[PET-MAD-S 1.6 (machine-learned potential)] AgTe2S (Cm): ΔHf = 0.02 eV atom⁻¹
[LDA] tetragonal Ca1 Cu2 S4 Si1 (I-42m, no. 121): theoretical direct band gap = 1.901 eV
[r2SCAN+D3(BJ)] orthorhombic selenium oxydifluoride (Pca21, no. 29), at 4 GPa: lowest q = 0 optical phonon frequency ν_opt (minus sign if imaginary) = 44.12 cm^-1
[r2SCAN] BaLaTe2 (R-3m): ρab (phonon-limited, 300 K) = 33.14 uOhm cm, phonon contribution to the c-axis resistivity at 300 K = 33.13 uOhm cm, λ = 0.285, electron mean free path (EMFP) at 300 K = 7.456 nm
[HSE06+D3(BJ)] monoclinic silicon monophosphide (C2/m, no. 12), -1.5% uniaxial strain along [010]: lowest q = 0 optical phonon frequency ν_opt (minus sign if imaginary) = 100.9 cm^-1
[HSE03] hexagonal Ag3 Ti1 (P63/mmc, no. 194), -2% biaxial strain in the (0001) plane: near-Fermi-level density of states (DOS, window half-width ≈ 0.2 eV) = 0.494 states/eV per atom, spin polarisation near the Fermi level = 19.15 %, maximum spin magnetic moment on a single atom = 1.480 μB
[PBEsol] tetragonal Ga1 Sc1 Sr1 (P4/nmm, no. 129): ΔHf = -0.39 eV atom⁻¹
[PBEsol] rhombohedral La2 Mg1 O6 Ti1 (R-3, no. 148) (remark: without LO-TO splitting): highest-frequency Γ mode without LO–TO splitting = 719 cm^-1; vs experimental value: La2 Mg1 O6 Ti1 (P21/c): highest zone-centre phonon = 722.2 cm⁻¹ (powder, Raman)
[r2SCAN] orthorhombic Bi4 O4 S3 (Amm2, no. 38): theoretical density = 8.035 g cm⁻³, mean NN distance = 2.334 Å, a = 8.236 Å, b-axis length = 3.869 Å, cell length c = 12.92 Å, avg. 1NN shell distance (S site) = 2.898 Å
[PBEsol] rhombohedral Al3 Ga2 In2 N7 (R3m, no. 160): C13 = 89.20 GPa, C33 = 374.9 GPa, C44 = 70.02 GPa, ν (Hill average) = 0.288, empirically predicted hardness HV = 12.89 GPa, polycrystalline longitudinal sound velocity = 7.304 km s⁻¹
[PET-MAD-S 1.6+D3(BJ) (machine-learned potential)] monoclinic Bi1 Sb1 Te5 (Cm, no. 8), -3% uniaxial strain along [010] (remark: without LO-TO splitting): highest-frequency Γ mode without LO–TO splitting = 186 cm^-1
[HSE06] tetragonal Cu2 Mg1 Sn1 Te4 (I-42m, no. 121) (remark: doubtful): CBM effective mass = 0.12 m₀
[r2SCAN] K2LiF3 (C2/c): CBM effective mass = 0.60 m₀
[HSE06+D3(BJ)] monoclinic I6 Mg1 Pb2 (C2/m, no. 12), +1.5% uniaxial strain along [010]: theoretical direct band gap = 3.258 eV, energy difference ΔE with respect to the unstrained lattice = 0.678 meV atom⁻¹, uniaxial stress σ (positive in tension) = 0.381 GPa
[HSE06] CsCuC2 (P42/mmc), +1.5% uniaxial strain along [110], other dimensions held: theoretical direct band gap = 2.919 eV
[SevenNet-l3i5 (machine-learned potential)] tetragonal Ag1 O1 Y1 (P4/nmm, no. 129): C44 = 11.72 GPa, ν (Hill average) = 0.399, polycrystalline longitudinal sound velocity = 4.174 km s⁻¹, transverse sound velocity vt of the polycrystalline aggregate = 1.710 km s⁻¹, Debye temperature ΘD from the average sound velocity = 214.9 K